formula, symmetry, theory, atomic volume [A^3/atom], expt.
Na₄ScNbN₄, P2/m, GGA-PBEsol, 16.0, -
PdAu, P2/m, SevenNet-0 (machine-learned potential), 16.8, -
MgInAlO₄, R3m, r²SCAN, 11.1, -
ε-indium(II) selenide, -, PET-OMat-S+D3(BJ) (machine-learned potential), 29.3, -
Ge₅C₃, P-43m, GGA-PBEsol, 14.5, -
LaYTa₂O₈, C2, LDA, 12.4, -
Sn₂InSbSe₅, Cm, PET-OMat-S (machine-learned potential), 28.7, -
In₂Al₈P₅Sb₄As, Cm, GGA-PBE, 25.6, -
Sn2Ge2S7Se, P3m1, PBE+D3(BJ), 21.2, -
B19 MoIr, -, PET-MAD-S 1.6 (machine-learned potential), 14.8, volume = 14.64 Å³/atom (diffraction)
ScAlPAs, Pmn21, GGA-PBE, 23.0, -
indium metal (In), Im-3m, PBE+D3, 27.1, In (I4/mmm): volume = 26.14 Å³/atom (diffraction)
CsKTeCl₆, F-43m, revPBE+D3, 31.8, -
GeSn₂SiO₈, Pmmm, GGA-PBE, 10.7, -
Ti₂MoReS₈, Pmm2, PBE+D3(BJ), 17.5, -
Ga₂AlNAs₂, Imm2, PET-OMat-S (machine-learned potential), 18.7, -
zeta-diiron nitride, -, GGA-PBE, 9.4, Fe2N (P-31m): volume = 9.75 Å³/atom (diffraction)
titanium monoaluminide (TiAl), Pmmm, GGA-PBEsol, 16.3, -
MgCd₂HgSe₄, Pmm2, r²SCAN, 28.3, -
half-Heusler ZrPdSn, -, r²SCAN, 21.4, volume = 21.05 Å³/atom (diffraction)
GaB₃P₄, P-43m, LDA, 13.3, -
ScCuSi, P-62m, PET-OMAD-S (machine-learned potential), 15.1, -
Si₂GeC, P-4m2, PET-MAD-S 1.6 (machine-learned potential), 15.0, -
CdSiCTe, R3m, PET-OMat-S (machine-learned potential), 22.8, -
Ba₅Al₉, R-3m, PET-MAD-S 1.6 (machine-learned potential), 27.8, -
Lu₃AlO₆, Cm, GGA-PBEsol, 13.2, -
InAl₃O₆, R3, MACE-MPA-0+D3(BJ) (machine-learned potential), 9.5, -
WC-type MoN, P-6m2, GGA-PBEsol, 9.9, MoN (P63mc): volume = 10.01 Å³/atom (diffraction)
Au₃Bi₃In₂Sn, P3m1, LDA, 25.6, -
diniobium pentoxide (Nb₂O₅), Pmmn, r2SCAN+D3(BJ), 13.9, Nb2O5 (C2/c): volume = 11.91 Å³/atom (diffraction)
Bi₃SbTe₆, Pm, SevenNet-0+D3(BJ) (machine-learned potential), 33.0, -
Al₆PN₂As₃, P31m, r²SCAN, 17.5, -